Simulation summary

- monoclinic PtTiSe2Te2 [Cm, No. 8]: r2SCAN average DOS within approximately ±0.2 eV of the Fermi level 0.187 states/eV per atom
- orthorhombic NbTiSi4 [Pmma, No. 51], (100) facet, 3.6 Å thin film: LDA work function φ 4.4 eV
- AuAg3 [C2/m], (001) surface, 9.8 Å film: LDA average nearest-neighbor distance ⟨dNN⟩ 2.778 Å, extent of the slab's atomic coordinates along the surface normal 8.836 Å, shortest interatomic contact 2.746 Å
- TaNbC2 [P-6m2], (11-20) surface, 5.5 Å film: PBEsol average nearest-neighbor distance ⟨dNN⟩ 2.072 Å, extent of the slab's atomic coordinates along the surface normal 4.108 Å, shortest interatomic contact 2.028 Å
- monoclinic Mn3Pt2CoFe2 [C2/m, No. 12]: PBE magnetic moment per atom 2.2 μB/atom
- trigonal Sn2CGe [P3m1, No. 156], (11-20) facet, 5.9 Å thin film: LDA work function φ 4.3 eV
- orthorhombic ordered Zr0.5Ti0.5Ge [Amm2, No. 38]: PBE lattice parameter a 7.550 Å, lattice parameter b 3.866 Å, cell length c 4.902 Å, ρ_calc 6.600 g/cm³, average nearest-neighbor distance ⟨dNN⟩ 2.670 Å, shortest interatomic contact 2.634 Å
- 4H-RuBaO3 [P63/mmc, No. 194], neutral point defect Vac_Ba (site 2 of 2), 40 atoms per supercell: r2SCAN (remark: doubtful) average DOS within approximately ±0.4 eV of the Fermi level 0.579 states/eV per atom
- Na2LiSn [P63/mmc], (10-10) surface, 8.7 Å film: PBE average DOS within approximately ±0.2 eV of the Fermi level 1.004 states/eV per atom
- orthorhombic BPS4 [I222, No. 23], neutral point defect Vac_B, biaxially strained by +2.4% in the (001) plane, cell of 36 atoms: rev-vdW-DF2 mean outward NN displacement Δr around the defect 0.188 Å, displacement d_max of the most displaced host atom 0.227 Å
- hcp Ag [P63/mmc, No. 194], (11-20) facet, 5.7 Å thin film: BLYP work function φ 4.1 eV [measured: Ag (phase not stated): work function = 4.5 eV (W0 in W = W0 + alpha T, extrapolated to 0 K, thermionic emission)]
- rock-salt SnP [Fm-3m], Zn substituting for Sn, 1 in 16: PBEsol lattice parameter a 5.483 Å, average distance from the impurity site to the 6 nearest atoms 2.665 Å, relative change in volume per atom -1.780 %
- triclinic Ca8P2SbAsI4 [P-1, No. 2]: HSE06@PBE computed electronic band gap 2.1 eV
- tetragonal Al2NiTa [I-4m2, No. 119], (100) facet, 5.7 Å thin film: vdW-DF2 average DOS within approximately ±0.2 eV of the Fermi level 0.725 states/eV per atom
- rhombohedral AlYO3 [R32, No. 155]: HSE06@PBE computed electronic band gap 6.0 eV
- trigonal Hf4Se4Te3S [P3m1, No. 156], 2D form, 2-layer slab: LDA (remark: doubtful) work function φ 5.2 eV
- rhombohedral CdCl2 [R-3m, No. 166], 2D form, 2-layer slab: HSE06@PBE computed minimum direct band gap 5.048 eV [measured: bulk CdCl2 (R-3m): band gap = 6.4 eV (single crystal, near-normal-incidence reflectance)]
- hexagonal IrMn3 [P63/mmc, No. 194], (0001) facet, 6.0 Å thin film: PBE (remark: doubtful) average DOS within approximately ±0.2 eV of the Fermi level 1.696 states/eV per atom
- 6H-ZnS [P63mc], (10-10) surface, 7.7 Å film: r2SCAN IP 5.3 eV [measured: ZnS (phase not stated): ionisation energy = 7.5 eV]
- tetragonal AlRu2Nb [P4/mmm, No. 123], (110) facet, 8.7 Å thin film: PBEsol average DOS within approximately ±0.2 eV of the Fermi level 0.521 states/eV per atom
- orthorhombic ZnHg2TeS2 [Imm2, No. 44], (100) facet, 4.3 Å thin film: r2SCAN computed minimum direct band gap 1.926 eV
- rhombohedral ZrSiC2 [R3m, No. 160], neutral point defect Zr_Si, 28-atom simulation cell, with respect to the elemental phases: LDA (remark: doubtful: it includes the strain energy of another functional's geometry) E_form -0.5 eV
- orthorhombic MnTa [Cmmm, No. 65]: PBE volume per atom 15 A^3/atom
- rock salt LaTe, (110) facet, 13.6 Å thin film: PBEsol work function φ 2.8 eV
- BiSbSeTe2 [R3m], sheet, 3 layers: optB88-vdW (remark: doubtful) EA 3.5 eV
- trigonal VAsBr [P3m1, No. 156], 2D form, thickness 1 layer: PBE+D3(BJ) cleavage energy Ecl 0.6 J/m2
- wurtzite CuCl: PBEsol enthalpy of formation -0.4 eV per atom [measured: CuCl (zincblende, F-43m): formation enthalpy = -0.698 eV/atom (298 K)]
- Mg3CdO4 [C2/m]: SevenNet-0 (machine-learned potential) enthalpy of formation -2.3 eV per atom
- orthorhombic WTaSi4 [Cmmm, No. 65], (010) facet, 12.0 Å thin film: PBEsol average nearest-neighbor distance ⟨dNN⟩ 2.559 Å, extent of the slab's atomic coordinates along the surface normal 10.36 Å, shortest interatomic contact 2.533 Å
- orthorhombic AlCuH4 [Cmmm, No. 65]: PBE volume per atom 8 A^3/atom
- rhombohedral Sb2Te3 [R-3m, No. 166], 2D form, 2-layer slab: PBE+D3(BJ) IP 4.6 eV
- delta-GaSe [P63mc], sheet, 1 layer: r2SCAN+D4 IP 6.1 eV [measured: GaSe (P-6m2): ionisation energy = 5.4 eV (ultraviolet photoemission in ultrahigh vacuum)]